NiRh4Si2 (R-3m)
functional: MACE-MPA-0 (machine-learned potential)
remark: without LO-TO splitting
top optical phonon: 306 cm⁻¹

AlAuMg2Te4 (I-42m), same cell size and shape as Mg2AgAlTe4
functional: DFT-PBEsol
bulk modulus: 44 GPa

GeSc2HfO6 (P-6m2), on the lattice of CdSc2HfO6
functional: DFT-HSE06
remark: doubtful
theoretical band gap: 0.32 eV

Ni2MgO4 (Cmcm)
functional: DFT-PBEsol
volume: 8.7 Å³ per atom

WMoBa6O12 (R-3), (10-10) plane strained biaxially by +1%
functional: PET-MAD-S 1.6 (machine-learned potential)
energy relative to the unstrained cell: 1.437 meV/atom
mean in-plane stress, positive in tension: 1.263 GPa

AgNiB2Br8 (P-3m1)
functional: revTPSS
remark: doubtful: it includes the strain energy of another functional's geometry
energy of formation: -0.23 eV per atom

zeta-Zn13Fe, (001) plane strained biaxially by +2.4%
functional: DFT-r2SCAN
volume: 14.3 Å³ per atom
measured: unstrained Zn13Fe (C2/m): volume = 14.66 Å³/atom (293 K, diffraction)

CrMnF6 (R-3), same cell size and shape as CdCrF6
functional: r2SCAN-L
density of states within about 0.2 eV of the Fermi level: 0.609 states/eV per atom
spin polarisation near the Fermi level: 100 %
largest spin moment on one atom: 3.731 μB

Si2H6Cl5SeTa (Cmc21)
functional: DFT (LDA)
theoretical band gap: 2.48 eV

Fe10CoPt (P-1)
functional: PET-OMat-S (machine-learned potential)
remark: without LO-TO splitting
top optical phonon: 306 cm⁻¹

C3H5I5NNb (Pna2_1)
functional: HISS
theoretical band gap: 1.87 eV

In4Ag4S6TeSe (P1)
functional: DFT-r2SCAN
volume: 26.0 Å³ per atom

BaPtTeO6 (P312)
functional: MACE-MPA-0 (machine-learned potential)
volume: 16.1 Å³ per atom

rock-salt TlCl (Fm-3m)
functional: DFT-PBEsol
remark: doubtful
static permittivity: 19.9
measured: TlCl (phase not stated): static permittivity = 31.9 (at 1 MHz)

Ni5Pd2Pt2 (C2/m)
functional: DFT (LDA)
density of states within about 0.2 eV of the Fermi level: 1.694 states/eV per atom
spin polarisation near the Fermi level: -61.33 %
largest spin moment on one atom: 0.731 μB

Ru4VSc3 (R-3m), (0001) plane strained biaxially by +1.5%
functional: DFT-PBEsol
volume: 15.4 Å³ per atom

InAlN2 (P-3m1)
functional: DFT-PBEsol
theoretical smallest direct gap: 1.493 eV
measured: Al0.5In0.5N (alloy, wurtzite, P63mc): optical gap = 2.56 eV (film, sputtered on sapphire, degenerate n-type 10^20-10^21 cm-3, Burstein-Moss shifted)

CuMoHf6 (Pmmm)
functional: DFT-PBEsol
volume: 19.2 Å³ per atom

Sr4Li3AgTe4F4 (I-42m), -3% uniaxial strain along [110]
functional: DFT (LDA)
theoretical band gap: 2.04 eV

Y4Ba3O9 (R3), (0001) plane strained biaxially by -2.4%
functional: DFT-PBEsol
strain normal to the (0001) plane: 1.593 %

spinel cadmium aluminate, at a pressure of 4 GPa
functional: MN12-SX
theoretical smallest direct gap: 4.701 eV
hole mass (harmonic mean over directions): 0.812 m_e

Al3Ag4La (R-3m)
functional: DFT-PBEsol
volume: 19.1 Å³ per atom

NiFeCaSi2 (I-4m2), (001) plane strained biaxially by -1%
functional: DFT-r2SCAN
theoretical band gap: 0.00 eV

RuAg3Cu4 (P2/m)
functional: DFT-r2SCAN
volume: 14.0 Å³ per atom